DFT results

| Compound | Space group | Case | Method | Remark | Result | experimental value |
|---|---|---|---|---|---|---|
| CuPt-ordered InGaSb2 | R3m | +1.2% biaxial strain in the (0001) plane | PBE | - | strain energy Es 2.352 meV per atom; average in-plane normal stress (+ tensile, − compressive) 0.957 GPa | - |
| CdZn2Ga2O6 | R3m | - | MACE-MPA-0+D3(BJ) (machine-learned potential) | without LO-TO splitting | ω_max(Γ) 599 cm⁻¹ | - |
| SnGe6Pb | P3m1 | +0.75% biaxial strain in the (0001) plane | vdW-DF-cx | - | computed VBM–CBM gap 0.00 eV | - |
| Ba2TiPbO6 (barium titanium lead oxide) | Amm2 | -1.5% biaxial strain in the (001) plane | PBE | - | strain energy Es 5.324 meV per atom; average in-plane normal stress (+ tensile, − compressive) -3.603 GPa | - |
| In3GaN4 (indium gallium nitride) | Pm | - | PET-OMat-S (machine-learned potential) | - | V/N 14.9 Å³/atom | - |
| Fe2CoPt intermetallic | R3m | - | BLYP | - | magnetic moment per atom 1.87 Bohr magnetons per atom | - |
| fcc ruthenium metal | - | - | MACE-MPA-0 (machine-learned potential) | - | incompressibility 322 GPa | Ru (P63/mmc): bulk modulus = 327.1 GPa |
| Mo4Se7Te | Pm | +4.5% biaxial strain in the (001) plane, other dimensions held | r²SCAN+rVV10 | - | computed VBM–CBM gap 0.37 eV | - |
| ScInO3 (scandium indium oxide) | R3c | - | mBJ | - | me* 0.49 mₑ | - |
| IrNiSi2 (iridium nickel silicide) | Pmm2 | +1% biaxial strain in the (001) plane | PBEsol | - | DOS within ~0.2 eV of EF 0.291 states/eV per atom; Fermi velocity averaged over the Fermi surface 5.372 10⁵ m/s; strain energy Es 2.539 meV per atom; average in-plane normal stress (+ tensile, − compressive) 3.464 GPa | - |
| Pt3PdSi4 (platinum palladium silicide) | Pm | - | SevenNet-l3i5 (machine-learned potential) | - | lowest optical-branch frequency at the BZ center (negative for an imaginary mode) -34.72 cm⁻¹ | - |
| MoTeO6 | Pmn2_1 | - | PBE | doubtful | DOS within ~0.4 eV of EF 0.189 states/eV per atom | - |
| Cr21Ga2C6 (chromium gallium carbide) | Fm-3m | - | PBE | - | maximum local spin moment 0.810 μB | - |
| InGaNSb | P3m1 | - | PBE | - | V/N 22.4 Å³/atom | - |
| Ge4SSe3 | Pm | +2.4% biaxial strain in the (001) plane | rev-vdW-DF2 | - | computed lowest direct band-gap energy E_dir 1.000 eV | - |
| tin carbide | P3m1 | - | HSE06@PBE | - | computed lowest direct band-gap energy E_dir 1.432 eV | - |
| LaBiAl2O6 (lanthanum bismuth aluminum oxide) | I-42m | - | PBEsol | without LO-TO splitting | ω_max(Γ) 744 cm⁻¹ | - |
| hafnium disulphide | - | sheet | r²SCAN | - | lowest optical-branch frequency at the BZ center (negative for an imaginary mode) 156.5 cm⁻¹ | - |
| zinc-blende hafnium mononitride | - | - | r²SCAN | doubtful | Fermi velocity averaged over the Fermi surface 7.866 10⁵ m/s | - |
| Ru2CoAgAl4 intermetallic | R-3m | - | SevenNet-0 (machine-learned potential) | without LO-TO splitting | ω_max(Γ) 312 cm⁻¹ | - |
| Mg3Ru2 intermetallic | P4_132 | -0.5% biaxial strain in the (001) plane | PBE | - | density ρ 5.467 g/cm3; average nearest-neighbor distance 2.703 angstrom; shortest center-to-vertex distance in the Ru coordination polyhedron 2.543 angstrom; first-shell Ru bond distance (max.) 2.976 angstrom; out-of-plane strain normal to (001) 0.517 % | - |
| ScAlN2 (scandium aluminum nitride) | R-3m | -1% biaxial strain in the (11-20) plane | PBE | - | V/N 9.8 Å³/atom | - |
| HZO | P-4m2 | - | PW91 | - | computed VBM–CBM gap 4.32 eV | - |
| FeCoPdAu intermetallic | Pmmm | - | revTPSS | - | DOS within ~0.2 eV of EF 0.761 states/eV per atom; Fermi velocity averaged over the Fermi surface 3.359 10⁵ m/s; spin polarisation of the electronic states near the Fermi level -61.48 %; maximum local spin moment 3.068 μB | - |
| B2 WMo | - | - | r²SCAN | - | V/N 15.8 Å³/atom | - |
| NaCl-type yttrium monoselenide | - | -2% biaxial strain in the (001) plane | PBEsol | - | density ρ 6.296 g/cm3; average nearest-neighbor distance 2.785 angstrom; shortest center-to-vertex distance in the Y coordination polyhedron 2.785 angstrom; first-shell Y bond distance (max.) 2.854 angstrom; out-of-plane strain normal to (001) 0.412 % | - |
| As2STe2 | - | sheet | PBEsol | doubtful | hole effective mass (harmonic mean over directions) 0.387 mₑ | - |
| Ta3Nb3Ge2 (tantalum niobium germanide) | R32 | +1.5% uniaxial strain along [0001] | PBE | - | DOS within ~0.2 eV of EF 1.206 states/eV per atom; strain energy Es 1.522 meV per atom; applied uniaxial stress (σ > 0 for tension) 2.036 GPa | - |
| La2CoNi intermetallic | R3m | at 2 GPa | rev-vdW-DF2 | - | V/N 24.1 Å³/atom | - |
| V2MoReSeS7 | - | sheet, on the lattice of W2MoReSeS7 | PBEsol | - | average nearest-neighbor distance 2.355 angstrom; thickness between the outermost atoms 3.252 angstrom; average nearest-neighbor distance at the 6-coordinate V site 2.340 angstrom | - |
| hcp copper | P6_3/mmc | +2.25% biaxial strain in the (10-10) plane | PBEsol | - | V/N 11.6 Å³/atom | unstrained Cu (Fm-3m): volume = 11.79 Å³/atom (293 K, diffraction) |
| HfPdNi2Ge2 (hafnium palladium nickel germanide) | P4mm | - | PBEsol | - | heat of formation -0.51 eV atom⁻¹ | - |